{"compound": "roquesite (CuInS₂)", "system": "+1% equibiaxial strain in (001)", "method": "SOGGA", "remark": "without LO-TO splitting", "ω_max(Γ) [cm^-1]": 319, "observed": "unstrained CuInS2 (I-42d): highest zone-centre phonon 328 cm⁻¹ (infrared spectroscopy)"}
{"compound": "orthorhombic CuGeO₃", "system": "-1% equibiaxial strain in (001)", "method": "r²SCAN+rVV10", "remark": "not the ground state", "maximum atom-resolved spin moment [μB]": 0.686}
{"compound": "CaRu₂BGe₂", "space_group": "#123", "method": "HSE06", "N(E) within ~0.2 eV of EF [states/eV per atom]": 0.262}
{"compound": "Ti2Mo2S5Te3", "space_group": "P3m1", "system": "+2.25% uniaxial strain along [1-100], other dimensions held", "method": "LDA", "N(E) within ~0.4 eV of EF [states/eV per atom]": 0.472}
{"compound": "SnVS₄", "space_group": "#160", "method": "LDA", "remark": "doubtful: it relaxed to a cell whose proportions differ from the given one's by over 8%", "magnetization M [μB/atom]": 0.00}
{"compound": "TiTaCo2Si2", "space_group": "Amm2", "system": "-3.6% biaxial strain in the (010) plane, other dimensions held", "method": "r2SCAN", "mean NN distance [Å]": 2.400, "shortest Co nearest-neighbour distance [Å]": 2.365, "largest Co–ligand distance in the first coordination shell [Å]": 2.815}
{"compound": "Ba4NaCuO6", "space_group": "C2/m", "method": "rev-vdW-DF2", "remark": "doubtful", "average electron effective mass [m_e]": 4.28}
{"compound": "Cs2SrF4", "space_group": "I4/mmm", "method": "r2SCAN", "formation enthalpy [eV/atom]": -3.43}
{"compound": "MgCdTe₂", "space_group": "#115", "method": "vdW-DF-cx", "calculated minimum direct band gap [eV]": 1.422}
{"compound": "Cu2AlGaTe4", "space_group": "I-4", "method": "PBEsol", "calculated band gap [eV]": 0.65, "observed": "Cu2AlGaTe4 (alloy, I-42d): band gap 1.42 eV (nanostructure)"}
{"compound": "TaV₂N₃", "space_group": "#123", "system": "fixed TaNb₂N₃ cell", "method": "PBEsol", "remark": "without LO-TO splitting", "ω_max(Γ) [cm^-1]": 516}
{"compound": "Ga₇P₂As₂Sb₃", "space_group": "#160", "system": "fixed In₇P₂As₂Sb₃ cell", "method": "HSE06", "calculated band gap [eV]": 0.00}
{"compound": "SrO₂", "space_group": "#71", "method": "PBEsol", "lowest zone-centre optic mode frequency (negative when imaginary) [cm^-1]": 183.5}
{"compound": "HfNb₂Mn₃", "space_group": "#123", "method": "r2SCAN", "remark": "without LO-TO splitting", "ω_max(Γ) [cm^-1]": 304}
{"compound": "ZrTa", "space_group": "P4/nmm", "method": "EAM (force field)", "lowest zone-centre optic mode frequency (negative when imaginary) [cm^-1]": 110.8}
{"compound": "HfTi3Si2C6", "space_group": "P3m1", "system": "-0.75% biaxial strain in the (0001) plane", "method": "DD-PBE0", "calculated minimum direct band gap [eV]": 1.164}
{"compound": "K₃Sc₃Se₂STe₃", "space_group": "#8", "method": "r²SCAN+D3(BJ)-ATM", "average high-frequency dielectric constant": 6.603, "static refractive index n(0) averaged over directions": 2.570}
{"compound": "Be₃Zn₂O₅", "space_group": "#160", "method": "HSE06", "calculated band gap [eV]": 3.24, "observed": "Be0.6Zn0.4O (alloy, wurtzite, P63mc): band gap 5.01 eV"}
{"compound": "CdSb₂", "space_group": "#98", "system": "+0.75% equibiaxial strain in (110)", "method": "r2SCAN", "lowest zone-centre optic mode frequency (negative when imaginary) [cm^-1]": 38.31}
{"compound": "HfMo₂SiC₄", "space_group": "#156", "method": "SevenNet-l3i5 (machine-learned potential)", "remark": "doubtful: it relaxed to a cell whose proportions differ from the given one's by over 8%", "lowest zone-centre optic mode frequency (negative when imaginary) [cm^-1]": 64.54}
{"compound": "KAg₂SbSe₄", "space_group": "#121", "system": "-0.5% equibiaxial strain in (100)", "method": "HSE06", "calculated minimum direct band gap [eV]": 1.832, "strain energy per atom [meV per atom]": 0.125, "average in-plane stress (tensile positive) [GPa]": -0.103}
{"compound": "Cu₅Ag", "space_group": "#187", "method": "r²SCAN+rVV10", "formation enthalpy [eV/atom]": 0.10}
{"compound": "Ag2PAsO6", "space_group": "P-1", "method": "AM05", "remark": "doubtful", "directionally averaged hole effective mass (harmonic mean) [m_e]": 2.039}
{"compound": "Mg₂Cu₆B", "space_group": "#225", "method": "PBEsol", "bulk resistivity at room temperature [uOhm cm]": 22.7}
{"compound": "La₂PtGe", "space_group": "#38", "method": "PBEsol", "formation enthalpy [eV/atom]": -0.97}
{"compound": "CaRh2InSi", "space_group": "I4mm", "system": "at 5 GPa", "method": "rMS-RPBEl", "calculated band gap [eV]": 0.00}
{"compound": "Zn₂ZrO₄", "space_group": "#74", "method": "r2SCAN", "directionally averaged hole effective mass (harmonic mean) [m_e]": 1.419}
{"compound": "MnSnF₆", "space_group": "#2", "system": "fixed CuSnF₆ cell", "method": "N12-SX", "magnetization M [μB/atom]": 0.62}
{"compound": "Sr₃Ca₃SnS₈", "space_group": "#166", "system": "uniaxial [112̄0] strain of +1.5%", "method": "PBEsol", "remark": "doubtful", "εs": 11.2}
{"compound": "ZnHf₂In₃", "space_group": "#10", "method": "r2SCAN", "cell volume per atom [Å³/atom]": 20.4}
{"compound": "Au₅Al", "space_group": "#65", "method": "HSE06", "formation enthalpy [eV/atom]": -0.15}
{"compound": "Ga2Al2AsSb3", "space_group": "R3m", "method": "HSE06", "formation enthalpy [eV/atom]": -0.30}